Calculated properties

Crystal; Space group; System; experiment; Method; Average volume per atom [Å^3/atom]
TaZrLaO6; P42nm; -; -; SevenNet-l3i5 (machine-learned potential); 14.2
Zn3Pd2Sc3; P-62m; -; -; HSE12s; 18.5
InRh2Cd; Fm-3m; -; -; HSEsol; 15.7
CdI2-type hafnium diselenide; -; -; -; r²SCAN+D3(BJ); 25.1
ZrY3O; Pm-3m; -; -; LAK; 23.9
Sn2PtFeNb2; I-42d; -3% biaxial strain in the (100) plane; -; PET-OMat-S (machine-learned potential); 18.6
Ti6SeO5; P-62m; -1% biaxial strain in the (10-10) plane; -; r2SCAN; 10.7
Ba2PCl; R-3m; -; volume 35.15 Å³/atom (diffraction); LDA; 32.8
MnPtNi2; C2/m; -; -; SOGGA; 12.0
NaRbTeCl6; P312; -; -; LDA; 30.2
half-Heusler BiPtDy; -; -; -; PBEsol; 24.7
Ta2NbHfN4; Pmm2; -; -; HSEsol; 10.8